Computed values

Formula; Space group; System; Method; Remark; Result; measured
BeFeF4; No. 63; -; r²SCAN+rVV10; -; cell volume per atom 11.2 Å³ per atom; -
Sr2EuMgSi2O8; No. 2; -; r2SCAN; -; "phonon mean-free-path at a normalised accumulated thermal conductivity of 0.5 at 300 K (Peierls–Boltzmann equation, r²SCAN) 4.8 nm; four-phonon scattering fraction for heat-carrying modes at 300 K from the Boltzmann transport equation with r2SCAN 15.3 %"; -
Re8CuAl5; No. 99; -; Meep, on r²SCAN; -; "extinction ratio of the wire-grid polariser at a wavelength of 365 nm 49.1 dB; optical transmission through the wire-grid polarizer (WGP) at 365 nm 58 %"; -
Cr2RuB12; No. 58; -; r2SCAN; -; "58.4 nm reflectivity calculated with time-dependent DFT 36.5 %; 30.4 nm reflectivity calculated with time-dependent DFT 1.07 %; inverse absorption coefficient α⁻¹ at 58.4 nm from time-dependent density functional theory 6.4 nm; inverse absorption coefficient α⁻¹ at 30.4 nm from time-dependent density functional theory 34.5 nm"; -
VAl; No. 227; -; r2SCAN; -; "density 4.49 g cm⁻³; energy relative to competing phases 197 meV atom⁻¹; cohesive energy E_c 4.29 eV per atom; N(E_F) 0.74 per eV per atom"; -
YCoC; No. 131; temperature: 300; r2SCAN; -; "four-phonon scattering fraction for heat-carrying modes at 300 K from the Boltzmann transport equation with r2SCAN 10.0 %; phonon mean-free-path at a normalised accumulated thermal conductivity of 0.5 at 300 K (Peierls–Boltzmann equation, r²SCAN) 51.6 nm"; -
(2-1-11) CuPS surface; No. 144; -; r²SCAN+rVV10; may be polar; surface energy σ 0.76 J/m^2; -
Hg2GeTe4; No. 7; -; HSE06; -; computed minimum direct energy gap 0.84 eV; Hg2GeTe4 (I-4): band gap 0.4 eV (polycrystal, Goldsmid-Sharp estimate from the measured Seebeck maximum)
(01-13) bismuth pyrotitanate surface; No. 144; -; r2SCAN; perhaps lowered by a distortion; surface energy σ 0.77 J/m^2; -
Ti5N4; No. 87; -; r2SCAN; the magnetic order is undecided; "site magnetic moment (max.) 0.15 Bohr magnetons; net magnetization 0.00 T; absolute spin polarisation at the Fermi level 0.00 %; energy gain of the FM state over the most stable alternative spin configuration -3 meV per magnetic atom"; -
NaCuO; No. 67; temperature: 600, bands: hse06, doping: 21; Boltzmann transport with scattering in proportion to the density of states (r²SCAN's bands fitted to HSE06's, with spin-orbit coupling); -; "Seebeck coefficient at 600 K and an electron concentration of 10²¹ cm⁻³ with a scattering rate proportional to the density of states -37 μV K⁻¹; Seebeck coefficient α with DOS-proportional scattering at a p-type doping level of 10²¹ cm⁻³ and 600 K 53 μV K⁻¹"; -
Ta4V5CrGe2; No. 38; -; r2SCAN; -; "site magnetic moment (max.) 0.89 Bohr magnetons; net magnetization 0.00 T; absolute spin polarisation at the Fermi level 0.00 %"; -
Ru2VSi; No. 123; -; r2SCAN; -; ΔH_f -0.56 eV per atom; -
Ta2Fe4InGa; P4/mmm; -; r2SCAN; -; "site magnetic moment (max.) 2.21 Bohr magnetons; net magnetization 0.00 T; absolute spin polarisation at the Fermi level 0.00 %; energy gain of the FM state over the most stable alternative spin configuration -165 meV per magnetic atom"; -
Ta2V4O9; P3c1; -; r²SCANh; -; cell volume per atom 11.0 Å³ per atom; -
ScIr2In; No. 225; spin-orbit: if heavy; the bands' velocities (r²SCAN, with PBEsol's spin-orbit correction); -; r2SCAN plasma frequency 2.47 eV; -
calcium pyroarsenate; No. 74; -; HSE06; -; ΔH_f -2.02 eV per atom; -
Pb7Sb2F20; No. 12; -; r²SCAN+rVV10; -; exfoliation energy normalised by in-plane area 25.6 meV Å⁻²; -
W6O15N; P2/m; -; r2SCAN; -; ΔH_f -2.15 eV per atom; -
NbCoSn; No. 216; temperature: 300; Boltzmann equation in the hybrid HSE06; -; "HSE06-BTE ⟨κ_l⟩ at 300 K 23.90 W m⁻¹ K⁻¹; HSE06 Boltzmann-transport lattice thermal conductivity κ_l along the poorest-conducting direction at 300 K 23.90 W m⁻¹ K⁻¹; ratio of κ_L along the most conductive direction to that along the least conductive at 300 K (Boltzmann transport, HSE06) 1.00; mean frequency-normalised phonon linewidth at 300 K from HSE06 Boltzmann transport 0.57 %; relative weight of the Wigner coherence term in κ_lat at 300 K (BTE with the HSE06 hybrid functional) 0.56 %"; thermal conductivity 9.8 W/(m K) (polycrystal, 323 K, less the electrons' part, laser flash)
B8 beryllium sulphide; -; -; HSE06; -; net spin moment 0.00 μ_B/atom; -
Re3CoOs; Cmcm; -; r2SCAN; -; "site magnetic moment (max.) 1.48 Bohr magnetons; net magnetization 0.00 T; absolute spin polarisation at the Fermi level 0.00 %; energy gain of the FM state over the most stable alternative spin configuration -117 meV per magnetic atom"; -
Tl2SeS; P4/mbm; temperature: 300, bands: hse06, carriers: electrons, doping: 19; r²SCAN's bands fitted to HSE06's (with spin-orbit coupling); -; SOC-included HSE06 gap of the input bands 0.81 eV; -
ZrSiO4; I41/amd; -; r2SCAN; -; "r2SCAN full-QHA average linear CTE at 300 K 2.9 ppm/K; fraction of the positive contribution to thermal expansion canceled by modes with negative Grüneisen parameters at 300 K (r2SCAN) 15 %"; linear thermal expansion coefficient 4.5 10⁻⁶/K (zircon, 298 to 623 K)
Si13Se2; No. 115; -; r²SCAN+rVV10; -; incompressibility 54 GPa; -
Mg3CoO4; No. 166; -; r²SCAN+U; the magnetic order is undecided; "site magnetic moment (max.) 2.62 Bohr magnetons; net magnetization 0.47 T; energy gain of the FM state over the most stable alternative spin configuration 0.0 meV per magnetic atom"; -
CuPd3O4; No. 65; temperature: 300; HSE06; -; "relative contribution of four-phonon processes to the scattering of heat-carrying modes at 300 K, from the Boltzmann transport equation with HSE06 6.4 %; phonon MFP at 50% of cumulative κ_L at 300 K from the HSE06 Boltzmann transport equation 205.1 nm; HSE06 gain in phonon thermal conductivity at 300 K on removing isotope scattering 11.0 %"; -
ordered Sc0.5Ga0.5N; No. 156; -; r²SCAN+rVV10; -; ΔH_f -1.29 eV per atom; -
antifluorite lithium sulphide; No. 225; -; DD-r²SCANH; -; computed bandgap 5.45 eV; -
brownmillerite dicalcium aluminate; -; -; r2SCAN; -; "a-axis lattice thermal conductivity at 300 K (r2SCAN, phonon BTE) 4.64 W m⁻¹ K⁻¹; lattice thermal cond. κ_latt ∥ b (T = 300 K, r2SCAN, Boltzmann eq.) 5.50 W m⁻¹ K⁻¹; c-axis lattice thermal conductivity at 300 K from the Boltzmann transport equation with r2SCAN 6.24 W m⁻¹ K⁻¹; phonon mean-free-path at a normalised accumulated thermal conductivity of 0.5 at 300 K (Peierls–Boltzmann equation, r²SCAN) 31.7 nm; direction-averaged phonon thermal conductivity of the isotopically pure crystal at 300 K from the Boltzmann transport equation with r2SCAN 5.47 W m⁻¹ K⁻¹; four-phonon scattering fraction for heat-carrying modes at 300 K from the Boltzmann transport equation with r2SCAN 10.9 %"; -
CdGaAsS; No. 29; -; a photodiode's simulation (drift-diffusion, with HSE06's gap and AMSET on r²SCAN's bands); -; "photodiode 3 dB bandwidth 58.01 GHz; bandwidth-efficiency product 54.81 GHz; saturation photocurrent per unit area 9417.3 A/cm²; QE (λ = 530 nm) 94 %"; -
CuSn2S4; Fd-3m; -; r²SCAN+rVV10; -; "transparency bandwidth above the lowest plasmon energy 0.29 eV; energy width of the hyperbolic regime 0.00 eV; chroma √(a*² + b*²) 3; CIELAB lightness 60; CIELAB red–green component 2; CIE 1976 colour parameter b* -1"; -